Simulation summary

| Compound | Symmetry | System | Functional | Remark | Result | observed |
|---|---|---|---|---|---|---|
| ScZrRuCo | P4mm | -1.2% biaxial strain in the (100) plane | optPBE-vdW | doubtful | Fermi-surface average of vF 3.419 10⁵ m/s | - |
| ScAuAg | P4/mmm | - | HISS | - | volume per atom 18.5 Å³ per atom | - |
| tetragonal Hf1 Pt1 | P4/nmm | - | SOGGA | - | volume per atom 18.1 Å³ per atom | Hf1 Pt1 (Pm-3m): volume = 16.85 Å³/atom (diffraction) |
| orthorhombic Nb1 Si2 | Cmcm | - | HSE | - | volume per atom 14.8 Å³ per atom | Nb1 Si2 (P6222): volume = 14.60 Å³/atom (diffraction) |
| orthorhombic Ag2 Ba1 Ca1 Sn2 | Imm2 | -2.25% biaxial strain parallel to (100) | HSE | - | theoretical band gap Eg 0.00 eV | - |
| tetragonal Hg3 La2 Sr1 | P4/mmm | strained +3% in shear between [100] and [001] | HSE | - | electronic DOS in a window of about ±0.2 eV centered on the Fermi energy 0.766 states/eV per atom; strain energy per atom 1.724 meV per atom; shear stress 0.658 GPa | - |
| tetragonal Cr2 La2 O3 Te2 | I4/mmm | - | LAK | not the ground state | electronic DOS in a window of about ±0.2 eV centered on the Fermi energy 0.262 states/eV per atom; electron spin polarization in an energy window around EF 100 %; maximum local spin moment 3.696 μ_B | - |
| tetragonal Cu1 Na2 P1 S4 | I-4 | - | PET-OMAD-S (machine-learned potential) | without LO-TO splitting | ω_max(Γ) 506 cm-1 | - |
| tetragonal Co4 Zn1 | I4/m | at 12 gigapascals | PBEsol+DMFT | - | maximum PM-phase persistent d-shell moment 0.659 μ_B; largest instantaneous d-shell magnetic moment 1.542 μ_B; quasiparticle mass enhancement factor m*/mb 2.107 | - |
| trigonal Gd1 In2 N6 Sc3 | P3m1 | - | SOGGA | - | volume per atom 12.2 Å³ per atom | - |
| tetragonal Ga3 La1 Sc2 | P4/mmm | +1.6% biaxial strain parallel to (001) | GGA-PBEsol | without LO-TO splitting | ω_max(Γ) 226 cm-1 | - |
| cubic Bi1 F6 K1 Na1 Rb1 | F-43m | same cell size and shape as KRbNaInF6 | SevenNet-l3i5 (machine-learned potential) | - | wavenumber of the lowest-lying optical phonon at the Brillouin zone centre (negative if imaginary) -101.2 cm-1 | - |
| K2YBiTe4 | P2/m | - | PET-OMat-S (machine-learned potential) | - | bulk modulus B0 26 GPa | - |
| orthorhombic Al1 As3 B2 | Imm2 | - | GGA-PBEsol | - | theoretical Eg (direct) 0.635 eV | - |
| Rh2MgIn | P4/mmm | - | HSE03 | - | wavenumber of the lowest-lying optical phonon at the Brillouin zone centre (negative if imaginary) 137.3 cm-1 | - |
| tetragonal As4 Ge2 Mg1 Zn1 | I-4 | - | HSE | - | theoretical band gap Eg 1.15 eV | - |